First-principles data

In the lab, C11H5F4NO (P-1) shows a volume of 10.37 Å³/atom (93 K, diffraction). Within r²SCAN+rVV10, C11H5F4NO [P-1] is found to have an average volume per atom of 9.9 Å³ per atom.
Within r2SCAN meta-GGA, AgSn5 [Cmmm] is found to have a DOS at EF with SOC of 0.44 per eV per atom.
Cd(NH3)2F2 [C2/m] was studied in HSE06 hybrid DFT, where its calculated lowest direct bandgap equals 5.58 eV and its calculated SOC-corrected band gap equals 5.29 eV.
C2H6MnO6 [P21/c] was studied in HSE06 hybrid DFT, where its largest sphere-integrated Mn moment magnitude equals 4.29 μ_B.
Within r2SCAN meta-GGA, Sr3In5 [Cmcm] is found to have an Im ε_inter at ħω = 3 eV of 13 and an Im ε_inter at ħω = 5 eV of 3.9.
barium monoferrite (BaFe2S4) [I4/m] was studied in r2SCAN meta-GGA, where its n(Ba 5p) per atom summed over filled states equals 6.0, its DOS-weighted average of E − E_VBM over occupied Ba 5p states equals -12.93 eV, its n(Fe 3d) per atom summed over filled states equals 6.3, its DOS-weighted average of E − E_VBM over occupied Fe 3d states equals -3.51 eV, its n(S 3p) per atom summed over filled states equals 4.9 and its DOS-weighted average of E − E_VBM over occupied S 3p states equals -2.68 eV.
Within r2SCAN meta-GGA, V3Cr2Al [P4/mmm] is found to have a ratio of absorption cross-section to particle volume for a small sphere suspended in water at wavelengths of 400 to 700 nm of 7.9 μm²/μm³ and a ratio of absorption cross-section to particle volume for a small sphere suspended in water at wavelengths of 700 to 1350 nm of 3.2 μm²/μm³.
Ba2MnPtO6 [P-3m1] was studied in r²SCAN+U, where its magnitude of the Mn quadrupole coupling constant equals 4.36 MHz, its position of the highest-frequency peak in the manganese NQR spectrum equals 1.31 MHz, its principal component of the electric field gradient at the oxygen site equals -10.1 ×10²¹ V/m², its asymmetry parameter η of the O EFG tensor equals 0.87, its magnitude of the O quadrupole coupling constant equals 6.28 MHz and its position of the highest-frequency peak in the oxygen NQR spectrum equals 1.70 MHz.
SrMg4Pd2 [P42/mnm] was studied in r2SCAN meta-GGA, where its reflectivity at 450 nm equals 60 %, its reflectivity at 550 nm equals 69 %, its reflectivity at 633 nm equals 72 % and its reflectivity at 650 nm equals 74 %.
Within r2SCAN meta-GGA, VPd6Ag5 [Cmmm] is found to have a V–Pd nearest-neighbor distance of 2.70 Å and a Pd–Ag nearest-neighbor distance of 2.73 Å.
Rb2Li2HfO4 [C2/m] was studied in r²SCAN+SOC, where its valence-band spin splitting Δv equals 0.00 meV, its linear spin-splitting coefficient for holes equals 0.00 eV Å, its spin splitting ΔCB equals 0.00 meV and its spin-splitting coefficient α for conduction electrons equals 0.00 eV Å.
Within r2SCAN meta-GGA, Cu3GeO2(PO4)2 [P21/m] is found to have a n(P 3p) per atom summed over filled states of 1.1, a DOS-weighted average of E − E_VBM over occupied P 3p states of -6.14 eV, a n(O 2p) per atom summed over filled states of 5.1 and a DOS-weighted average of E − E_VBM over occupied O 2p states of -3.86 eV.